Calculations on a (100)-oriented PbSiGe2 surface [Pmn2_1, #31] (8.4 Å film) with PBE yield a mean distance to the nearest neighbour of 2.512 Å, a distance between the film's outermost nuclei of 7.372 Å and a shortest distance between two atoms of 2.397 Å.
With MACE-MPA-0 (machine-learned potential), we obtain for InGa3Al2N6 [P3m1] an energy of formation of -0.71 eV per atom.
Calculations on a (110)-oriented rocksalt lead selenide surface [Fm-3m, #225] (8.7 Å film) with r²SCAN yield an electron affinity of 3.53 eV. As measured, PbSe (Fm-3m) has an electron affinity of 4.2 eV.
Calculations on a (11-20)-oriented CdZnSeTe surface [R3m, #160] (6.6 Å film) with HSE06@PBE yield a theoretical smallest direct gap of 2.255 eV.
With PBE, we obtain for a (11-20)-oriented ordered Mg0.25Zn0.75O surface [P3m1, #156] (6.6 Å film) a surface energy of 0.99 J/m².
Calculations on RbBa2PCl2 [P-6m2, #187] with PBE0@PBE yield a theoretical smallest direct gap of 2.806 eV.
With r²SCAN+SOC, we obtain for a (100)-oriented VWN2 surface [Imm2, #44] (7.0 Å film) a work function of 4.63 eV.
Calculations on a (100)-oriented MnP-type platinum monogermanide surface (11.5 Å film) with PBE (remark: doubtful: it includes the strain energy of another functional's geometry) yield a surface energy of 1.26 J/m².
Calculations on VSi3C4 [P3m1, #156] with PBEsol yield a density of states within about 0.4 eV of the Fermi level of 0.265 states/eV per atom, a spin polarisation near the Fermi level of 5.94 % and a largest spin moment on one atom of 0.373 μB.
With r²SCAN+D3(BJ)-ATM, we obtain for a (010)-oriented Ga3AlAs2P2 surface [Cm, #8] (9.8 Å film) an ionization potential of 5.46 eV.
With LDA, we obtain for TiCo4Al [F-43m, #216] a density of states within about 0.4 eV of the Fermi level of 1.313 states/eV per atom.
With AM05, we obtain for B substituting for Sn in zinc-blende SnC [F-43m] (12.5% B) (remark: doubtful) a net spin moment of the cell of 0.083 μB and a largest spin moment on one atom of 0.006 μB.
With PBEsol, we obtain for HfZr3 [P63/mmc] an energy of formation of 0.00 eV per atom.
With PET-MAD-S 1.6 (machine-learned potential), we obtain for a (010)-oriented ordered In0.8Ga0.2Sb surface [Cm, #8] (4.6 Å film) a surface energy of 0.41 J/m².
With PBEsol, we obtain for a (10-10)-oriented Na2Li4InSb surface [R-3m, #166] (5.6 Å film) a surface energy of 0.52 J/m².
Calculations on Heusler CuAuZn2 [Fm-3m, #225] with revPBE (remark: doubtful: it includes the strain energy of another functional's geometry) yield an energy of mixing from CuZn and AuZn in the Pm-3m structure of 8.747 meV/atom.
Calculations on ordered Ge0.5Si0.5O2 [Pmmm, #47] with PBEsol yield a lattice constant a of 2.781 Å, a lattice constant b of 6.098 Å and a lattice constant c of 6.114 Å.
Calculations on an isolated sheet of ordered GeS0.5Se0.5 [Pmc2_1, #26] (3 layers) with r²SCAN (remark: doubtful) yield an ionization potential of 4.73 eV. Measurements on GeS0.5Se0.5 (alloy, Pnma) find an ionisation energy of 5.6 eV (XPS).
With SCAN, we obtain for a sheet of Sn2ZrPtS8 an ionization potential of 6.77 eV.
Calculations on a (100)-oriented CsCNS surface [Pnma, #62] (4.1 Å film) with PBE yield an ionization potential of 5.69 eV.
With PBE, we obtain for Ni3PdPt2Si3 [Amm2, #38] a volume of 13.3 Å³ per atom.
With PBE, we obtain for a (11-20)-oriented titanium aluminide surface [P-6m2, #187] (5.7 Å film) (remark: doubtful: it includes the strain energy of another functional's geometry) a surface energy of 1.49 J/m².
With rev-vdW-DF2, we obtain for a neutral Nb vacancy (V_Nb) in NbMoC2 [P-3m1, #164] (36-atom cell, from the pure elements) (remark: doubtful: it includes the strain energy of another functional's geometry) a defect formation energy of 4.66 eV.
With SCAN, we obtain for FeB-type hafnium monosilicide [Pnma, #62] a density of states within about 0.4 eV of the Fermi level of 0.255 states/eV per atom.
With PBE, we obtain for a neutral Te vacancy (V_Te) in zincblende cadmium telluride [F-43m, #216] (32-atom cell, Te-rich) (remark: doubtful) a defect formation energy of 2.40 eV.
With PBEsol, we obtain for Ti2ZrCN2 [I4mm, #107] a theoretical band gap of 0.00 eV.
With PBEsol, we obtain for ScGaO3 [R-3, #148] a volume of 10.8 Å³ per atom.
Calculations on the (11-20) surface of CdHgZnSe3 [P3m1] (8.4 Å film) with HSE06 yield a theoretical smallest direct gap of 2.051 eV.
With PBE, we obtain for HfPtBi [I4mm, #107] a lattice constant a of 3.415 Å and a lattice constant c of 11.73 Å.
With optB88-vdW, we obtain for P substituting for Se (next to 2 Ti and 1 Zr) in ZrTiSe2Te2 [Pm] (1 in 8) a density of states within about 0.4 eV of the Fermi level of 0.319 states/eV per atom.
Calculations on a (11-20)-oriented Ti2VCN2 surface [P3m1, #156] (4.4 Å film) with PBEsol yield a surface energy of 3.22 J/m².
Calculations on a (100) slab of IrPtSi2 (about 7 Å thick (on the ordered crystal's own axes), with Ni for the outermost Ir) with r²SCAN yield a work function of 4.79 eV.